crystal & space group & theory & mean atomic volume [Å³/atom] & expt. \\
\hline
AgNO2 & Imm2 & LDA & 11.9 & volume = 14.10 Å³/atom (diffraction) \\